DFT results

When GdNiGe2 (Cmcm) is calculated with DFT (r2SCAN), the atomic volume is 17.8 Å³/atom.
We ran hybrid DFT (HSE06) on rhombohedral GdOF and found that its atomic volume is 13.9 Å³/atom.
We ran r2SCAN+rVV10 on CrO2H (Pa-3) and found that its atomic volume is 7.4 Å³/atom. Experiment gives CrO2H (Pmn21) a volume of 7.82 Å³/atom (diffraction).
When Cs3LuSb2 (Ibam) is calculated with DFT (r2SCAN), the atomic volume is 49.9 Å³/atom.
We ran hybrid DFT (HSE06) on Lu3TaO4N2 (P21/c) and found that its atomic volume is 12.6 Å³/atom.
When Ba2RhNbO6 (Fm-3m) is calculated with hybrid DFT (HSE06), the atomic volume is 13.1 Å³/atom.
When ScZrBe4 (F-43m) is calculated with DFT (r2SCAN), the atomic volume is 13.0 Å³/atom.
When scheelite-type YTaO4 is calculated with r2SCANh, the atomic volume is 12.3 Å³/atom. When YTaO4 (P2/c) is measured, the volume is 12.21 Å³/atom (diffraction).
We ran DFT (PBE) on NiPt5Cu4 (P42) and found that its atomic volume is 13.9 Å³/atom.
When BaCaTh2O6 (Pmc21) is calculated with r2SCANh, the atomic volume is 17.0 Å³/atom.
We ran DFT (PBE) on Rb3BAs2 (C2/c) and found that its atomic volume is 35.9 Å³/atom. Experiment gives it a volume of 34.62 Å³/atom (diffraction).
We ran r2SCAN+U on CrVMoO7 (P-1) and found that its atomic volume is 14.0 Å³/atom. When CrVMoO7 (P-1) is measured, the volume is 13.93 Å³/atom (293 K, diffraction).
When NbVO2 (Cmmm) is calculated with DFT (r2SCAN), the atomic volume is 11.4 Å³/atom.
We ran DFT (PBE) on ErIr2B2 (Fddd) and found that its atomic volume is 14.6 Å³/atom.
We ran hybrid DFT (HSE06) on Ba2HoCu3O6 (P4/mmm) and found that its atomic volume is 14.7 Å³/atom.
When Mg2P2O7·2H2O (C2) is calculated with DFT (r2SCAN), the atomic volume is 9.1 Å³/atom.
When KCuS (Pnma) is calculated with r2SCAN+rVV10, the atomic volume is 26.8 Å³/atom.
We ran DFT (r2SCAN) on RuSe2 (I-42d) and found that its atomic volume is 25.4 Å³/atom. In experiments on RuSe2 (Pa-3), the volume is 17.41 Å³/atom (diffraction).
When MnP2O6 (I-42m) is calculated with DFT (PBE), the atomic volume is 20.9 Å³/atom. As measured, MnP2O6 (C2/c) has a volume of 12.59 Å³/atom (diffraction).
When AgAlSiO4 (I-4) is calculated with DFT (PBE), the atomic volume is 13.9 Å³/atom.
When Ca2Co3Ge5 (Ibam) is calculated with DFT (r2SCAN), the atomic volume is 16.3 Å³/atom.
When Rb2SnO2 (P212121) is calculated with r2SCAN+rVV10, the atomic volume is 23.6 Å³/atom. In the lab, it shows a volume of 24.10 Å³/atom (diffraction).
We ran DFT (r2SCAN) on RbSi3As3 (C2/m) (ISPIN = 1) and found that its atomic volume is 28.9 Å³/atom.
When rhombohedral lacunar spinel GaMo4Se8 is calculated with DFT (PBE), the atomic volume is 20.9 Å³/atom. As measured, GaMo4Se8 (R3m) has a volume of 20.19 Å³/atom (2 K, diffraction).
When Tl2Hg3Ge2Se8 (P222) is calculated with r2SCAN+rVV10, the atomic volume is 28.0 Å³/atom.
When PaTaO5 (C2/c) is calculated with DFT (r2SCAN), the atomic volume is 14.2 Å³/atom.
We ran DFT (r2SCAN) on half-Heusler YPtBi and found that its atomic volume is 25.1 Å³/atom.
When Li4CuAlSe4 (P-1) is calculated with r2SCAN+rVV10, the atomic volume is 18.5 Å³/atom.
When LaScTeSe2 (Pnma) is calculated with DFT (r2SCAN), the atomic volume is 28.4 Å³/atom.
When SrRh3Be2 (P6/mmm) is calculated with DFT (r2SCAN), the atomic volume is 14.7 Å³/atom.
When Mn2PdAu2 (I4/mmm) is calculated with DFT (r2SCAN), the atomic volume is 16.1 Å³/atom.
We ran DFT (r2SCAN) on TiH (F-43m) and found that its atomic volume is 10.1 Å³/atom.